Computed values

* B2 PdAl in Pm-3m: r2SCAN meta-GGA unit cell dimension a 3.052 Å [experiment: a = 3.049 Å (CsCl type, phase stable above 1128 K)]
* Sr2CuO2Br2 in I4/mmm, #139: DFT-LDA unit cell dimension a 3.900 Å, c-axis lattice parameter 16.756 Å [experiment: a = 3.991, c = 17.136 Å (diffraction)]
* MnP-type PdGe: optB88-vdW unit cell dimension a 5.874 Å, lattice parameter b 3.579 Å, c-axis lattice parameter 6.336 Å [experiment: a = 5.782, b = 3.481, c = 6.259 Å (diffraction, on the paper's own axes)]
* magnetite (Fe3O4) in Fd-3m: DFT (PBE) unit cell dimension a 8.387 Å [experiment: a = 8.396 Å (spinel, powder, crystallite size 95 nm, X-ray diffraction)]
* Pb3Bi(PO4)3 in Cc, #9: DFT (PBEsol) unit cell dimension a 10.403 Å, lattice parameter b 14.686 Å, c-axis lattice parameter 8.998 Å, angle between the a and c axes 125.25 degrees
* β-Ti3Au in Pm-3n: DFT (PBE) unit cell dimension a 5.108 Å [experiment: a = 5.097 Å (A15)]
* TlGaTe2 in I4/mcm, #140: vdW-DF-cx unit cell dimension a 8.355 Å, c-axis lattice parameter 6.825 Å [experiment: a = 8.43, c = 6.858 Å (TlSe type, 298 K, X-ray powder diffraction)]
* L12 ScPt3: vdW-DF2 unit cell dimension a 4.130 Å [experiment: a = 3.958 Å (ordered Cu3Au type)]
* CsSCN in Pnma, #62: DFT (PBEsol) unit cell dimension a 7.950 Å, lattice parameter b 6.247 Å, c-axis lattice parameter 8.262 Å [experiment: a = 7.978, b = 6.332, c = 8.332 Å (diffraction, on the paper's own axes)]
* monoclinic B2S3: HSE06+D3 unit cell dimension a 3.906 Å, lattice parameter b 10.663 Å, c-axis lattice parameter 18.527 Å, angle between the a and c axes 97.92 degrees
* CsBa2SnS4Cl in P2_1/c, #14: revPBE unit cell dimension a 10.176 Å, lattice parameter b 9.165 Å, c-axis lattice parameter 13.055 Å, angle between the a and c axes 91.44 degrees
* chalcopyrite CdSiAs2 in I-42d, #122: DFT (PBE) unit cell dimension a 5.972 Å, c-axis lattice parameter 11.084 Å [experiment: a = 5.885, c = 10.881 Å (experimental value quoted from earlier work)]
* CdCl2-type CoCl2: rVV10 unit cell dimension a 3.560 Å, c-axis lattice parameter 16.969 Å [experiment: a = 3.54 Å (CdCl2 type)]
* In4Se3 in Pnnm, #58: revTPSS unit cell dimension a 12.281 Å, lattice parameter b 15.044 Å, c-axis lattice parameter 4.136 Å [experiment: a = 15.287, b = 12.306, c = 4.08 Å (powder X-ray diffraction, on the paper's own axes)]
* half-Heusler HfPtSn: revPBE unit cell dimension a 6.416 Å [experiment: a = 6.31 Å (diffraction)]
* KOs2O6 in Fd-3m: r2SCAN meta-GGA unit cell dimension a 10.095 Å [experiment: a = 10.101 Å (cubic beta-pyrochlore, X-ray diffraction)]